DFT results

Compound & Space group & System & Theory & Result & experimental value \\
\hline
SnPN$_3$ & Amm2 & - & DFT (PBE) & lattice constant a 3.028 Å; lattice constant b 5.506 Å; lattice constant c 8.463 Å; density 4.513 g/cm³; mean distance to the nearest neighbour 1.735 Å & - \\
In$_6$N$_5$P & P3m1 & - & DFT (PBEsol) & lattice constant a 3.615 Å; lattice constant c 17.89 Å; density 6.476 g/cm³; mean distance to the nearest neighbour 2.190 Å & - \\
LaYGa2O6 & P4/mmm & at 3 GPa & DFT (PBEsol) & lattice constant a 3.811 Å; lattice constant c 7.615 Å; density 6.956 g/cm³; mean distance to the nearest neighbour 2.054 Å; shortest distance from O to its first shell of neighbours 1.880 Å; longest distance from O to its first shell of neighbours 1.928 Å & - \\
CsCl-type RuAl & - & under an applied pressure of 6 GPa & r2SCAN meta-GGA & lattice constant a 2.957 Å; density 8.226 g/cm³; mean distance to the nearest neighbour 2.561 Å; shortest distance from Al to its first shell of neighbours 2.561 Å; longest distance from Al to its first shell of neighbours 2.561 Å; change in volume -2.515 % & RuAl (Pm-3m) at ambient pressure: a = 2.992 Å (quoted from Fleischer et al.); RuAl (B2, Pm-3m) at ambient pressure: density 7.95 g/cm³ \\
Mn2Fe3 & Fmmm & -3.6% biaxial strain in the (001) plane & DFT (PBEsol) & lattice constant a 2.659 Å; lattice constant b 3.760 Å; lattice constant c 20.35 Å; density 9.053 g/cm³; mean distance to the nearest neighbour 2.303 Å; shortest distance from Fe to its first shell of neighbours 2.303 Å & - \\
PtNiAlAs & Pmn2$_1$ & biaxial ε$_∥$ = -0.75%, (001) plane & DFT (PBE) & lattice constant a 3.675 Å; lattice constant b 5.513 Å; lattice constant c 5.975 Å; density 9.758 g/cm³; mean distance to the nearest neighbour 2.470 Å; shortest distance from As to its first shell of neighbours 2.455 Å & - \\
KAlSTe & Pmm2 & - & r2SCAN meta-GGA & lattice constant a 3.895 Å; lattice constant b 4.246 Å; lattice constant c 7.777 Å; density 2.914 g/cm³; mean distance to the nearest neighbour 2.585 Å; shortest distance from K to its first shell of neighbours 3.067 Å & - \\
ZnCdGaAl$_3$O$_8$ & R3m & biaxial ε$_∥$ = +1.5%, (0001) plane & DFT (PBEsol) & lattice constant a 5.930 Å; lattice constant c 14.39 Å; density 5.190 g/cm³; mean distance to the nearest neighbour 1.956 Å; shortest distance from Ga to its first shell of neighbours 1.983 Å; longest distance from Ga to its first shell of neighbours 2.022 Å & - \\
Mn3Sn & I4/mmm & +3.6% biaxial strain in the (001) plane & DFT (PBEsol) & lattice constant a 4.002 Å; lattice constant c 7.024 Å; density 8.370 g/cm³; mean distance to the nearest neighbour 2.662 Å; shortest distance from Sn to its first shell of neighbours 2.662 Å; longest distance from Sn to its first shell of neighbours 2.830 Å & - \\
Li$_3$Mn$_2$NiO$_6$ & C2/m & - & PBE+U & lattice constant a 12.63 Å; lattice constant b 2.989 Å; lattice constant c 5.965 Å; β of the conventional cell 103.8 ° & - \\
GaB$_2$P$_3$ & P3m1 & - & DFT (PBE) & lattice constant a 3.423 Å; lattice constant c 8.576 Å; density 3.516 g/cm³; mean distance to the nearest neighbour 2.030 Å & - \\
Na4AgAlSn2 & C2/m & +2% uniaxial strain along [001] & DFT (PBEsol) & lattice constant a 7.788 Å; lattice constant b 9.519 Å; lattice constant c 5.665 Å; density 3.674 g/cm³; mean distance to the nearest neighbour 2.953 Å; shortest distance from Ag to its first shell of neighbours 2.761 Å & - \\
WO3 & Pm-3m & - & DFT (PBE) & lattice constant a 3.834 Å; density 6.830 g/cm³; mean distance to the nearest neighbour 1.917 Å; shortest distance from W to its first shell of neighbours 1.917 Å; longest distance from W to its first shell of neighbours 1.917 Å & a = 3.772 Å (powder); WO3 (P21/c): density 7.16 g/cm³ (crystalline, approximate) \\
Sc$_2$TaNbO$_8$ & I$\bar{4}$ & - & r2SCAN meta-GGA & lattice constant a 4.995 Å; lattice constant c 10.49 Å; density 6.242 g/cm³; mean distance to the nearest neighbour 1.932 Å & - \\
K$_2$O$_6$BrCl & R3m & - & DFT (PBEsol) & lattice constant a 5.837 Å; lattice constant c 17.05 Å; density 2.868 g/cm³; mean distance to the nearest neighbour 1.840 Å; shortest distance from Cl to its first shell of neighbours 1.507 Å; longest distance from Cl to its first shell of neighbours 1.507 Å & - \\
In$_3$P$_2$As & P3m1 & biaxial ε$_∥$ = -1%, (0001) plane & r2SCAN meta-GGA & lattice constant a 4.180 Å; lattice constant c 10.41 Å; density 5.075 g/cm³; mean distance to the nearest neighbour 2.563 Å; shortest distance from In to its first shell of neighbours 2.553 Å; longest distance from In to its first shell of neighbours 2.635 Å & - \\
InGa2P3 & I-4m2 & - & r2SCAN meta-GGA & lattice constant a 3.952 Å; lattice constant c 16.90 Å; density 4.369 g/cm³; mean distance to the nearest neighbour 2.402 Å; shortest distance from P to its first shell of neighbours 2.376 Å; longest distance from P to its first shell of neighbours 2.524 Å & - \\
HfSnO4 & Cmmm & -0.5% biaxial strain in the (001) plane & DFT (PBEsol) & lattice constant a 6.752 Å; lattice constant b 6.801 Å; lattice constant c 3.210 Å; density 8.139 g/cm³; mean distance to the nearest neighbour 2.067 Å; shortest distance from Hf to its first shell of neighbours 2.078 Å & - \\
Bi$_2$S$_3$ & - & freestanding sheet & DFT (PBE) & lattice constant a 4.052 Å; mean distance to the nearest neighbour 2.797 Å; height between the outermost atoms 6.638 Å & - \\
ordered In$_{0.5}$Ga$_{0.5}$Te & R$\bar{3}$m & - & DFT (PBEsol) & lattice constant a 4.218 Å; lattice constant c 20.88 Å; density 6.809 g/cm³; mean distance to the nearest neighbour 2.969 Å & - \\
η2-AlCu & - & ε_[001] = +3%, uniaxial & r2SCAN meta-GGA & lattice constant a 12.06 Å; lattice constant b 4.034 Å; lattice constant c 7.060 Å; density 5.407 g/cm³; mean distance to the nearest neighbour 2.459 Å; shortest distance from Al to its first shell of neighbours 2.381 Å & unstrained AlCu (η, C2/m): density 5.31 g/cm³ \\
Sc$_2$Ni$_2$N$_3$Cl$_3$ & P$\bar{6}$m2 & - & DFT (PBE) & lattice constant a 3.548 Å; lattice constant c 13.98 Å; density 3.874 g/cm³; mean distance to the nearest neighbour 2.149 Å & - \\
MgBeO2 & P3m1 & +1% uniaxial strain along [1-100] & DFT (PBEsol) & lattice constant a 3.026 Å; lattice constant c 4.808 Å; density 2.867 g/cm³; mean distance to the nearest neighbour 1.716 Å; shortest distance from Be to its first shell of neighbours 1.588 Å; longest distance from Be to its first shell of neighbours 1.588 Å & - \\
Cs2AgBiBr6 & Fm-3m & -1.5% uniaxial strain along [111] & DFT (PBEsol) & lattice constant a 11.18 Å; density 5.057 g/cm³; mean distance to the nearest neighbour 2.992 Å; shortest distance from Bi to its first shell of neighbours 2.839 Å; longest distance from Bi to its first shell of neighbours 2.839 Å; mean transverse strain 0.565 % & unstrained Cs2AgBiBr6 (cubic double perovskite, Fm-3m): a = 11.25 Å (single crystal, 298 K) \\
Na$_2$FeCdAs$_2$ & P$\bar{4}$m2 & moments aligned ferromagnetically & DFT (PBEsol) & lattice constant a 4.148 Å; lattice constant c 7.209 Å; density 4.875 g/cm³; mean distance to the nearest neighbour 2.768 Å & - \\
Rb$_2$NaGdF$_6$ & I4/m & - & PBE+U & lattice constant a 6.382 Å; lattice constant c 9.170 Å & - \\
MoGeSi & I4mm & ε_[001] = +1.5%, uniaxial & DFT (PBEsol) & lattice constant a 3.237 Å; lattice constant c 8.133 Å; density 7.667 g/cm³; mean distance to the nearest neighbour 2.629 Å; shortest distance from Mo to its first shell of neighbours 2.620 Å; longest distance from Mo to its first shell of neighbours 2.790 Å & - \\
Ni$_3$Al$_4$ & C2/m & - & DFT (PBEsol) & lattice constant a 11.29 Å; lattice constant b 3.841 Å; lattice constant c 4.752 Å; density 4.806 g/cm³; mean distance to the nearest neighbour 2.392 Å; β of the conventional cell 107.7 ° & - \\
ordered Sn$_{0.5}$Ge$_{0.5}$Se & Pmn2$_1$ & biaxial ε$_∥$ = +1.6%, (010) plane & rev-vdW-DF2 & lattice constant a 4.097 Å; lattice constant b 11.20 Å; lattice constant c 4.524 Å; density 5.590 g/cm³; mean distance to the nearest neighbour 2.684 Å; shortest distance from Ge to its first shell of neighbours 2.582 Å & - \\
CePbAl2O6 & R32 & - & DFT (PBE) & lattice constant a 5.403 Å; lattice constant c 13.16 Å; density 7.448 g/cm³; mean distance to the nearest neighbour 2.018 Å & - \\
ZrSi$_2$O$_6$ & C2 & ε_[100] = +1%, uniaxial & DFT (PBE) & lattice constant a 10.08 Å; lattice constant b 4.996 Å; lattice constant c 5.866 Å; density 2.737 g/cm³; mean distance to the nearest neighbour 1.670 Å; shortest distance from Si to its first shell of neighbours 1.630 Å & - \\
Li2Nb4O11 & C2/m & - & DFT (PBEsol) & lattice constant a 15.88 Å; lattice constant b 3.740 Å; lattice constant c 9.799 Å; density 4.009 g/cm³; mean distance to the nearest neighbour 1.840 Å; β of the conventional cell 127.0 ° & - \\